DFT results

PBEsol predicts that AuPd4In in No. 65 has a θD^el of 266.3 K.
r²SCAN predicts that FePt2Ni in No. 123 has a mean atomic volume of 13.5 Å³ per atom.
vdW-DF gives ordered Mg0.5Zn0.25Cd0.25O in No. 2 a theoretical E_gap of 1.77 eV.
PET-OMat-S (machine-learned potential) predicts that YIn4 in No. 11 has a bulk modulus K of 46 GPa.
MACE-MPA-0 (machine-learned potential) predicts that Ag3Co5 in No. 25 has a mean atomic volume of 13.7 Å³ per atom.
r2SCAN-L predicts that GeH3BCl5NSi in No. 11 (at 1 GPa) has a theoretical E_gap of 4.97 eV.
TASK predicts that Sr4MgS5 in No. 139 has an electron effective mass of 0.46 mₑ.
HSE06 predicts that RbKC2O2 in Cmcm (+1.5% uniaxial strain along [010]) has a theoretical E_gap of 3.37 eV.
HSE06 gives CsCu2P in No. 141 (at 0.5 GPa) (remark: doubtful) a harmonic average of the effective mass of holes over crystal directions of 0.864 mₑ.
GW (G0W0@HSE06) predicts that Ti3Pt4Bi4 in No. 121 (+2% biaxial strain in the (100) plane, other dimensions held) has a theoretical E_gap of 0.61 eV.
HSE06 gives La4Tl3 in No. 148 a mean atomic volume of 32.3 Å³ per atom.
PET-OMat-S (machine-learned potential) gives Y4Au2ZnGa in R-3m a C44 of 23.90 GPa, a Poisson's ratio from the Hill-averaged bulk and shear moduli of 0.329, a vL (polycrystal) of 3.684 km/s, a polycrystalline transverse sound velocity of 1.858 km/s and a θD^el of 217.1 K.
MGGAC predicts that CaVAsO6 in P312 has a harmonic average of the effective mass of holes over crystal directions of 4.129 mₑ.
GW (G0W0@HSE06) gives ordered AgCNTe0.75S0.25 in No. 6 a theoretical direct band gap of 3.262 eV and a median optical excitation energy of 7.116 eV.
PBEsol gives Zr2Ti3Ge4 in P21/c (+1.6% biaxial strain in the (001) plane) a mean atomic volume of 17.1 Å³ per atom.
When Cu0.5Ni0.5 (alloy, Fm-3m) is measured, the Young's modulus is 200 GPa (film, homogeneous annealed foil, (111) texture, in-plane, microtensile test). PBEsol predicts that NiCu in No. 221 (remark: doubtful: the cell is unstable against strain in DFT) has a G_VRH of 43.63 GPa, a Hill-averaged Young's modulus of 121.8 GPa, a C11 of 195.6 GPa, a C12 of 192.5 GPa, a C44 of 138.3 GPa and a Poisson's ratio from the Hill-averaged bulk and shear moduli of 0.395.
HSE06 gives Au2CuGe4 in No. 166 a mean atomic volume of 18.8 Å³ per atom.
PBEsol gives Ga3PBi2 in No. 123 a ΔHf of 0.12 eV per atom.
PET-OMAD-S (machine-learned potential) gives W2CoAl3 in No. 166 (+3% biaxial strain in the (0001) plane) an E_strained − E_unstrained of 32.17 meV/atom and an average in-plane normal stress (+ tensile, − compressive) of 13.36 GPa.
HSE06 predicts that rhombohedral lanthanum gallate in No. 167 (+1.8% shear strain between [0001] and [1-100]) has an electron effective mass of 0.47 mₑ.
PBEsol predicts that YMgAsO in No. 129 has a bulk modulus K of 75 GPa.
PBEsol gives Mg3Be3Se5Te in No. 156 a ΔHf of -0.86 eV per atom.
GFN1-xTB (tight binding) gives Al4As3Sb in R3m (+1% uniaxial strain along [0001]) an E_strained − E_unstrained of 0.679 meV/atom and a σ_uniaxial (tensile > 0) of 0.940 GPa.
SCAN+rVV10 gives BaGaSiF in No. 129 (on the lattice of BaAlSiF) (remark: doubtful) an electronic density of states near the Fermi level (within about 0.2 eV) of 0.115 states/eV per atom.
PET-OMat-S (machine-learned potential) gives PbHg4S5 in No. 119 a ΔHf of -0.16 eV per atom.
PBEsol+D3(BJ) gives C10H6Cl2N2S2 in No. 2 (at 4 GPa) a harmonic average of the effective mass of holes over crystal directions of 4.040 mₑ.
PBEsol gives LaY2RhPd2Al3 in No. 38 (+3% uniaxial strain along [001]) an electronic density of states near the Fermi level (within about 0.2 eV) of 0.669 states/eV per atom.
vdW-DF gives delafossite LaCuO2 (+1.5% biaxial strain in the (11-20) plane) an E_strained − E_unstrained of 4.830 meV/atom and an average in-plane normal stress (+ tensile, − compressive) of 2.616 GPa.
WC+U predicts that Mg4VO5 in No. 87 (spins up-up-down) has a magnetic moment per atom of 0.10 μ_B/atom.
r²SCAN predicts that Hf4O in No. 221 has a ΔHf of -1.15 eV per atom.
Measurements on unstrained GaAs (F-43m) find a volume of 22.59 Å³/atom (diffraction). LDA predicts that wurtzite gallium arsenide (-3% biaxial strain in the (11-20) plane) has a mean atomic volume of 21.6 Å³ per atom.
TASK predicts that Cd3Zn3S2Se4 in No. 156 has a harmonic average of the effective mass of holes over crystal directions of 0.525 mₑ.